formula; symmetry; case; theory; result; measured
Ba3Os2O7; I4/mmm; -; r²SCAN+rVV10; formation energy -2.17 eV/atom; -
MgNbAu2Sn2; I-42d; -; DFT-r2SCAN; "density 9.50 g/cm³; energy above competing phases 133 meV/atom; cohesive energy 3.78 eV/atom"; -
MnRuBr6; P-31m; -; r²SCAN+U; "largest atomic moment 4.49 μB; magnetisation 0.14 T; lead of parallel spins over the best other order 2.9 meV per magnetic atom"; -
Mg3I2Cl4; C2/m; -; r²SCAN+rVV10; formation energy -1.87 eV/atom; -
Ag3AsS4; I-42m; -; DFT-HSE06; volume 23.1 Å³/atom; Ag3AsS4 (Pmn21): volume = 22.33 Å³/atom (diffraction)
V5Pd; P6322; -; DFT-PBE; volume 14.0 Å³/atom; -
Zr2WNi9; P-4m2; -; DFT-r2SCAN; formation energy -0.22 eV/atom; -
BaSr5O6; Cmmm; -; DFT-HSE06; formation energy -2.70 eV/atom; -
HgAu2SnSe4; I-4; -; r²SCAN+rVV10; magnetic moment 0.00 μB/atom; -
ordered Cs0.5Rb0.5MgBi; P4mm; -; DFT-HSE06; calculated band gap 0.98 eV; -
Na2AgHg; F-43m; -; DFT-r2SCAN; magnetic moment 0.00 μB/atom; -
zinc-blende MgS; -; -; a fit to the RPA's screening (on r²SCAN's bands); inverse range of the screening 1.19 Å⁻¹; -
RbNaHgCl4; P21; -; r²SCAN+rVV10; formation energy -1.60 eV/atom; -
SrCoZnIn4; P4/mmm; -; DFT-r2SCAN; magnetic moment 0.00 μB/atom; -
Mn6Ir2N; I4/mmm; -; DFT-r2SCAN; volume 13.0 Å³/atom; -
Li2FeBO4; Pc; -; r²SCAN+U; "largest atomic moment 3.77 μB; magnetisation 0.00 T; lead of parallel spins over the best other order -7 meV per magnetic atom"; -
Ac2CoInO6; C2/m; -; r²SCAN+U; "shear modulus 55 GPa; Young's modulus 149 GPa"; -
MgNiCo3O8; R3m; element: Li; the filling of voids (a learned potential's choice of filling); Li atoms taken up per formula unit 1; -
CsAgCl2; P3121; -; DFT-HSE06; calculated least direct gap 3.81 eV; -
GdAl3Ge; P3m1; -; DFT-r2SCAN; volume 21.8 Å³/atom; -
MoPtGa3Al3; Cmmm; -; DFT-r2SCAN; magnetic moment 0.00 μB/atom; -
Li5Cr2H13; P1; -; DFT-r2SCAN; calculated least direct gap 2.38 eV; -
CuFe4CrO8; C2/m; -; r²SCAN+U; calculated band gap 0.00 eV; -
Ca2BiF7; Imm2; -; DFT-HSE06; volume 13.1 Å³/atom; -
LiNO3; R-3c; -; r²SCANh; volume 9.4 Å³/atom; -
Sr3Bi2Fe2O9; Fmm2; -; DFT-r2SCAN; volume 15.0 Å³/atom; -
GaBr; Pnma; -; DFT-HSE06; calculated least direct gap 1.98 eV; -
SrMoO3; Pm-3m; -; DFT-PBE; calculated band gap 0.00 eV; -
Cs3PSe3; P213; -; r²SCAN+rVV10; formation energy -1.07 eV/atom; -
EuB2O2F4; P1; -; r²SCAN+U, with Eu²⁺ and U = 5 eV; band gap with the 4f electrons by r2SCAN+U 4.57 eV; -
CsTaCl6; C2/c; -; DFT-r2SCAN; electronic permittivity by r2SCAN 3.12; -
Lu2Cd; P63/mmc; -; DFT-r2SCAN; magnetic moment 0.00 μB/atom; -